Simulation summary

Task: estimate the PBE+D3(BJ) result for Ga1 In1 Se1 Te1 in P-6m2.
Answer: cell volume per atom 29.4 Å³ per atom

Task: estimate the PBE result for Co4 Ni1 Si4 V3 in Pm (under biaxial strain of -2.4% in the (001) plane).
Answer: cell volume per atom 11.6 Å³ per atom

Task: estimate the LDA result for Ca1 O6 Sr1 Ti2 in I-42m (pressurized to 6 GPa).
Answer: cell volume per atom 10.8 Å³ per atom

Q: What does r2SCAN give for calcium nitride fluoride (Ca2NF) in P-3m1?
A: The cell volume per atom is 15.7 Å³ per atom.

Task: estimate the PBEsol result for As1 Te1 in Fm-3m (under biaxial strain of +0.5% in the (001) plane).
Answer: cell volume per atom 25.2 Å³ per atom

Task: estimate the EAM (force field) result for Mo6 Ta1 W1 in Pm (under biaxial strain of -1% in the (001) plane).
Answer: cell volume per atom 15.7 Å³ per atom

Task: estimate the PBE result for copper cobalt tin selenide (Cu2CoSnSe4) in C2.
Answer: cell volume per atom 23.2 Å³ per atom
When Cu2CoSnSe4 (I-42m) is measured, the volume is 22.72 Å³/atom (diffraction).

Q: What does r2SCAN give for rock-salt HfN in Fm-3m (at 20 GPa)?
A: The cell volume per atom is 10.8 Å³ per atom.
In the lab, HfN (Fm-3m) at ambient pressure shows a volume of 11.53 Å³/atom (diffraction).

Task: estimate the LDA result for bct elemental tin in I4/mmm.
Answer: cell volume per atom 25.9 Å³ per atom
Measurements on it find a volume of 29.51 Å³/atom (diffraction).

Q: What does EAM (force field) give for Al2 Ni1 in Fm-3m?
A: The cell volume per atom is 17.0 Å³ per atom.

Q: What does PET-MAD-S 1.6 (machine-learned potential) give for Li1 Na5 Se6 in P-62m ([001] axis strained uniaxially by +0.8%)?
A: The cell volume per atom is 25.2 Å³ per atom.

Q: What does PBE+D3 give for CsPbFBr2 in P4/mmm?
A: The cell volume per atom is 35.7 Å³ per atom.

Task: estimate the PBE result for Mo3 N4 Nb1 in P-6m2 (12% unlike-species pairs, P-6m2 ordering).
Answer: cell volume per atom 10.3 Å³ per atom

Task: estimate the PET-OMat-S (machine-learned potential) result for Hg1 Pb1 Pt10 Si2 in Pmmm.
Answer: cell volume per atom 16.6 Å³ per atom

Task: estimate the PBEsol result for ordered Mg0.4Zn0.6O in Cm.
Answer: cell volume per atom 11.9 Å³ per atom

Task: estimate the PET-OMat-S (machine-learned potential) result for Ba1 O6 Pb1 Ti2 in Amm2 (pressurized to 6 GPa).
Answer: cell volume per atom 12.6 Å³ per atom